Computed values

DFT-PBE gives the (11-20) surface of La2NiSi3 (P-6m2) (8.1 Å film) a density of states N(E) averaged over approximately EF ± 0.2 eV of 0.753 states/eV per atom. vdW-DF2 predicts that a neutral O self-interstitial in NaMnO₂ (P2/c, No. 13) (32-atom cell, μi = μi(pure element)) (remark: doubtful: it includes the strain energy of another functional's geometry) has an E_f of 1.79 eV. DFT-PBE gives the rock-salt SnAs (001) surface (Fm3̄m, No. 225) (17.2 Å thick film) a computed VBM–CBM gap of 0.00 eV. MACE-MPA-0 (machine-learned potential) predicts that a neutral As vacancy defect in SrAg₄AsSb (R3m, No. 160) (28-atom cell, μi = μi(pure element)) has an E_f of 1.15 eV. DFT-PBEsol gives the (010) surface of HfTi3N4 (C2/m) (7.6 Å film) an average nearest-neighbour interatomic distance of 2.022 angstrom, a slab thickness d between the centres of the outermost atoms of 6.074 angstrom and a smallest interatomic separation of 1.943 angstrom. DFT (LDA) predicts that MnFeCo₆Si₈ (R3, No. 146) has a density of states N(E) averaged over approximately EF ± 0.4 eV of 0.672 states/eV per atom, a spin polarization ratio near the Fermi energy of -8.93 % and a largest local spin magnetic moment μ_spin of 0.272 μ_B. DFT-PBEsol gives a neutral Te vacancy defect (site 5 of 9) in a sheet of Bi₅SbTe₉ (30-site supercell) an ionization energy of 4.86 eV. DFT-PBE predicts that the TiVW₂N₂ (100) surface (Imm2, No. 44) (4.2 Å thick film) has a surface energy σ of 1.82 J/m2. DFT-PBE gives an Al dopant on a Sn site in SiSn (R3̄m, No. 166) (25% Al-doped) a density of states N(E) averaged over approximately EF ± 0.4 eV of 0.231 states/eV per atom. BLYP gives Ag5CuSn2 (P21/m) (remark: doubtful: it includes the strain energy of another functional's geometry) a ΔHf of 0.21 eV/atom. DFT-r2SCAN predicts that PtSTe (P-3m1) has a density of states N(E) averaged over approximately EF ± 0.4 eV of 0.371 states/eV per atom. DFT-PBEsol predicts that V₂MnGaO₆ (R3, No. 146) has a density of states N(E) averaged over approximately EF ± 0.4 eV of 0.446 states/eV per atom, a spin polarization ratio near the Fermi energy of 92.16 % and a largest local spin magnetic moment μ_spin of 4.106 μ_B. DFT-r2SCAN gives a neutral Pt vacancy defect (next to 1 Ir, 2 Ni, 1 Pt and 6 Si) in IrPt₂Ni₅Si₈ (Pm, No. 6) (32-site supercell) a density of states N(E) averaged over approximately EF ± 0.4 eV of 0.262 states/eV per atom. DFT-PBEsol gives an Ag dopant on a Mg site (4-fold site) in Mg₂Ti₃O₈ (P6₃mc, No. 186) (1 out of 4) a length of lattice vector a of 5.935 angstrom, a c-axis lattice parameter of 9.562 angstrom, an average nearest-neighbor distance at the 4-coordinate dopant site of 2.115 angstrom and a relative change in volume per atom of 3.022 %. rev-vdW-DF2 predicts that orthorhombic GeS (Pnma, No. 62) has a cell volume per atom of 20.9 Å3/atom. As measured, it has a volume of 20.48 Å³/atom (diffraction). rVV10 gives Hg₃Sb₂S₂Cl₈ (C2/m, No. 12) (remark: doubtful) a direction-averaged hole mass mh (harmonic mean) of 1.777 m0. DFT (LDA) predicts that a neutral Te-on-Pb antisite in PbSnTe2 (R-3m) (28-atom cell) (remark: doubtful: the moment doesn't fit the electron count, so bands are partly filled on this k-mesh) has a total magnetization of the cell of 0.518 μ_B and a largest local spin magnetic moment μ_spin of 0.133 μ_B. DFT-PBE predicts that a neutral In self-interstitial in In₃Al₅P₈ (Cm, No. 8) (32-atom cell, μi = μi(pure element)) (remark: doubtful: it includes the strain energy of another functional's geometry) has an E_f of 4.96 eV. DFT-PBEsol predicts that a Ge dopant on a Ga site (site 5 of 6) in Ga₆P₅As (Pm, No. 6) (16.7% Ge-doped) has a length of lattice vector a of 6.705 angstrom, a lattice parameter b of 3.926 angstrom, a c-axis lattice parameter of 9.434 angstrom, an average nearest-neighbor distance at the 4-coordinate dopant site of 2.384 angstrom and a relative change in volume per atom of 0.946 %. DFT-r2SCAN predicts that a neutral Ti vacancy defect (next to 4 C and 2 N) in Ti₃CN₂ (I4/mmm, No. 139) (30-site supercell) has a density of states N(E) averaged over approximately EF ± 0.4 eV of 0.289 states/eV per atom. DFT-PBE predicts that Nb₂MnCoSb₂ (R3m, No. 160) has a length of lattice vector a of 4.244 angstrom and a c-axis lattice parameter of 20.59 angstrom. DFT-PBE predicts that an ultrathin sheet of MgFeClBr₃ has a work function φ of 5.20 eV. PBE+D3(BJ) predicts that Hf2ZrS3Se3 (Cm) (remark: without LO-TO splitting) has a highest optical phonon frequency at Γ of 310 cm⁻¹. DFT-PBEsol gives the FeMoSi₂ (100) surface (P2₁, No. 4) (9.3 Å thick film) a density of states N(E) averaged over approximately EF ± 0.2 eV of 0.842 states/eV per atom, a spin polarization ratio near the Fermi energy of 0.18 % and a largest local spin magnetic moment μ_spin of 1.494 μ_B. WC predicts that the (111) surface of Ru (Fm-3m) (10.9 Å film) has a computed VBM–CBM gap of 0.00 eV. In the lab, bulk Ru (P63/mmc) shows a band gap of 0 eV (a metal, no gap). DFT-PBEsol gives the tetragonal LaC₂ (001) surface (I4/mmm, No. 139) (13.1 Å thick film) a surface energy σ of 0.90 J/m2. r2SCAN+D3(BJ) gives CsInO₂ (P6₃/mmc, No. 194) a computed largest gap near EF of 2.731 eV and a computed energy of the lowest unoccupied state relative to the highest occupied state of 2.731 eV. DFT (LDA) predicts that the alpha-cristobalite SiO₂ (001) surface (P4₁2₁2, No. 92) (7.1 Å thick film) has an ionization energy of 8.39 eV. In the lab, SiO2 (amorphous) shows an ionisation energy of 9.4 eV. DFT-r2SCAN predicts that the HfVN₂ (112̄0) surface (P6̄m2, No. 187) (8.9 Å thick film) has a density of states N(E) averaged over approximately EF ± 0.2 eV of 0.524 states/eV per atom, a spin polarization ratio near the Fermi energy of 30.36 % and a largest local spin magnetic moment μ_spin of 1.274 μ_B. DFT-PBEsol gives the TaMo₂ (100) surface (Fmmm, No. 69) (4.8 Å thick film) a work function φ of 4.10 eV. rVV10 predicts that CrSBr (Pmmn, No. 59) has a computed VBM–CBM gap of 0.37 eV. Experimentally, CrSBr (Pmmn) has an optical gap of 1.37 eV (20 K, exciton resonance from polarised reflectance). DFT-PBEsol gives a neutral Li self-interstitial in chalcopyrite LiInTe₂ (32-atom cell, μi = μi(pure element)) an E_f of -0.28 eV.